DFT results

r2SCAN meta-GGA predicts that I2O2Sr2Zn (#12) (remark: without LO-TO splitting) has a highest phonon wavenumber at q = 0 (without LO–TO splitting) of 659 cm-1. SevenNet-0 (machine-learned potential) predicts that Ag3Zr2 (#139) (remark: without LO-TO splitting) has a highest phonon wavenumber at q = 0 (without LO–TO splitting) of 168 cm-1. DFT (PBEsol) predicts that ordered Sc0.5In0.5N (#59) (at 4 gigapascals) (remark: without LO-TO splitting) has a highest phonon wavenumber at q = 0 (without LO–TO splitting) of 582 cm-1. PET-MAD-S 1.6 (machine-learned potential) gives zinc-blende BeS (F-43m) (+2% biaxial strain in the (110) plane, other dimensions held) (remark: without LO-TO splitting) a highest phonon wavenumber at q = 0 (without LO–TO splitting) of 548 cm-1. HSE06+D3(BJ) gives Si2Y3 (#166) (remark: without LO-TO splitting) a highest phonon wavenumber at q = 0 (without LO–TO splitting) of 278 cm-1. EAM (force field) gives AgAlMg (#63) (remark: without LO-TO splitting) a highest phonon wavenumber at q = 0 (without LO–TO splitting) of 300 cm-1. HSE06 hybrid DFT gives MoSi2-type PdZr2 (+3% shear, axes [110] and [001]) (remark: without LO-TO splitting) a highest phonon wavenumber at q = 0 (without LO–TO splitting) of 237 cm-1. r2SCAN meta-GGA predicts that Br4CdRb2 (#139) (at the lattice parameters of Rb2CrBr4) (remark: without LO-TO splitting) has a highest phonon wavenumber at q = 0 (without LO–TO splitting) of 210 cm-1. SevenNet-l3i5 (machine-learned potential) predicts that Fe3Ge2Sn (#191) ([11-20] axis strained uniaxially by -1.5%) (remark: without LO-TO splitting) has a highest phonon wavenumber at q = 0 (without LO–TO splitting) of 279 cm-1. HSE06 hybrid DFT gives Ag2CuW (#47) (remark: without LO-TO splitting) a highest phonon wavenumber at q = 0 (without LO–TO splitting) of 184 cm-1. PET-MAD-S 1.6 (machine-learned potential) gives Ag4CuPd (#12) (remark: without LO-TO splitting) a highest phonon wavenumber at q = 0 (without LO–TO splitting) of 193 cm-1. r2SCAN meta-GGA predicts that AlIn3Ti6Zn2 (#107) (remark: without LO-TO splitting) has a highest phonon wavenumber at q = 0 (without LO–TO splitting) of 293 cm-1. rev-vdW-DF2 gives 2H-SnS2 (P-3m1) (+2.25% shear strain between [0001] and [11-20]) (remark: without LO-TO splitting) a highest phonon wavenumber at q = 0 (without LO–TO splitting) of 328 cm-1. When unstrained SnS2 (P-3m1) is measured, the highest zone-centre phonon is 339 cm⁻¹ (single crystal, room-temperature far-infrared reflectivity). r2SCAN+D4 predicts that LaLiTe2 (#166) (remark: without LO-TO splitting) has a highest phonon wavenumber at q = 0 (without LO–TO splitting) of 200 cm-1. LDA+U gives ordered CrS1.5Se0.5 (#156) (at 6 gigapascals) (remark: without LO-TO splitting) a highest phonon wavenumber at q = 0 (without LO–TO splitting) of 522 cm-1. rVV10 predicts that W3MoS4Te4 (P3m1) (-3% biaxial strain in the (0001) plane) (remark: without LO-TO splitting) has a highest phonon wavenumber at q = 0 (without LO–TO splitting) of 406 cm-1.